Calculated properties

formula  space group  theory  remark  result  expt.
tetragonal BiFeO₃  -  r2SCAN+U  -  maximum on-site magnetic moment 3.73 Bohr magnetons; magnetization 0.00 T; energy advantage of parallel spin alignment over the best alternative arrangement -139 meV per magnetic atom  BiFeO3 (R3c): saturation magnetisation 0.03213 T (298 K, weak ferromagnetism of thin film, fields up to 10 kOe, VSM); BiFeO3 (rhombohedrally distorted perovskite, R3c): ordered moment 4.11 μB (single crystal, for Fe)
MgMnSn  F-43m, cubic  r2SCAN meta-GGA  -  maximum on-site magnetic moment 4.30 Bohr magnetons; magnetization 0.00 T; energy advantage of parallel spin alignment over the best alternative arrangement -90 meV per magnetic atom  -
Sc2TiSi  Pbcm  r2SCAN meta-GGA  the magnetic order is undecided  maximum on-site magnetic moment 0.72 Bohr magnetons; magnetization 0.02 T; abs((N_↑ − N_↓)/(N_↑ + N_↓)) at E_F 5 %; energy advantage of parallel spin alignment over the best alternative arrangement -4 meV per magnetic atom  -
RuXeF₇  P2₁/c, monoclinic  r2SCAN+rVV10  -  maximum on-site magnetic moment 1.55 Bohr magnetons; magnetization 0.00 T; energy advantage of parallel spin alignment over the best alternative arrangement -2 meV per magnetic atom  -
NiTiB6N6F6  P-3  r2SCAN+rVV10  the magnetic order is undecided  maximum on-site magnetic moment 1.72 Bohr magnetons; magnetization 0.12 T  -
AcCo2Si2  I4/mmm  r2SCAN meta-GGA  the magnetic order is undecided  maximum on-site magnetic moment 0.72 Bohr magnetons; magnetization 0.00 T; abs((N_↑ − N_↓)/(N_↑ + N_↓)) at E_F 0.00 %; energy advantage of parallel spin alignment over the best alternative arrangement -2.8 meV per magnetic atom  -
La2VO5  P21/c  r2SCAN+U  -  maximum on-site magnetic moment 0.74 Bohr magnetons; magnetization 0.00 T; energy advantage of parallel spin alignment over the best alternative arrangement -8 meV per magnetic atom  -
Ca2MnGeO6  P21/c  r2SCAN meta-GGA  the magnetic order is undecided  maximum on-site magnetic moment 2.48 Bohr magnetons; magnetization 0.34 T; energy advantage of parallel spin alignment over the best alternative arrangement 0.4 meV per magnetic atom  -
Be₈Ni₈Cr₁₄UO₄₀  P2/m, monoclinic  r2SCAN meta-GGA  -  maximum on-site magnetic moment 2.47 Bohr magnetons; magnetization 0.24 T; energy advantage of parallel spin alignment over the best alternative arrangement -35 meV per magnetic atom  -
Sr₂Mn₂NCl₅  P-42₁m, tetragonal  r2SCANh  -  maximum on-site magnetic moment 3.71 Bohr magnetons; magnetization 0.00 T  -
Fe7B3  P63mc  r2SCAN meta-GGA  -  maximum on-site magnetic moment 2.52 Bohr magnetons; magnetization 1.97 T; abs((N_↑ − N_↓)/(N_↑ + N_↓)) at E_F 13 %; energy advantage of parallel spin alignment over the best alternative arrangement 149 meV per magnetic atom  -
Ru₂VO₆  P2₁, monoclinic  r2SCAN+U  -  maximum on-site magnetic moment 0.90 Bohr magnetons; magnetization 0.00 T  -